DFT results

CdO2Zn (11-20) surface [P3m1], film 6.9 angstroms in thickness by HSE03 => computed electronic band gap 1.99 eV
AlAsGaSb (11-20) surface [P3m1], film 6.3 angstroms in thickness by HSEsol => computed electronic band gap 1.00 eV
Al3InP2As2 [Fmm2] by r2SCAN meta-GGA => computed electronic band gap 1.60 eV
Na3S4Sb (001) surface [I-43m], film 14.2 angstroms in thickness by HSE06@PBE => computed electronic band gap 3.14 eV
AuNiSn2 (11-20) surface [P-3m1], film 10.4 angstroms in thickness by GGA-PBEsol => computed electronic band gap 0.00 eV
PtS4Sn [P2/m], isolated sheet, 3-layer by HSE06@PBE => computed electronic band gap 1.84 eV
α-LiAlO2 [R-3m] by HSE06@PBE => computed electronic band gap 8.07 eV
O2Sn (0001) surface [P3_221], film 8.4 angstroms in thickness by HSE06@PBE => computed electronic band gap 3.47 eV [experiment: bulk O2Sn (rutile, P42/mnm): band gap 3.7 eV]
InN3Sc2 (11-20) surface [P3m1], film 3.4 angstroms in thickness by HSE06 hybrid DFT => computed electronic band gap 2.35 eV
MoN2W (11-20) surface [P3m1], film 4.2 angstroms in thickness by r2SCAN meta-GGA => computed electronic band gap 0.00 eV
Hf3S5Se, isolated sheet by HSE06 hybrid DFT => computed electronic band gap 1.86 eV
HfSe8Zr3 [P-3m1], isolated sheet, 1-layer slab by PBE+D3(BJ) => computed electronic band gap 0.39 eV
AlInSb2 (11-20) surface [R3m], film 4.5 angstroms in thickness by HSE06@PBE => computed electronic band gap 1.80 eV
MoO6W [Pm], isolated sheet, 1-layer slab by HSE06@PBE => computed electronic band gap 2.75 eV
AlGa2P3 (11-20) surface [P3m1], film 5.8 angstroms in thickness by HSE06@PBE => computed electronic band gap 1.21 eV
ReSSe [P-3m1] by PBE+D3(BJ) => computed electronic band gap 0.00 eV [experiment: ReSSe (alloy, P-1): optical gap 1.39 eV (exciton peak in optical absorption)]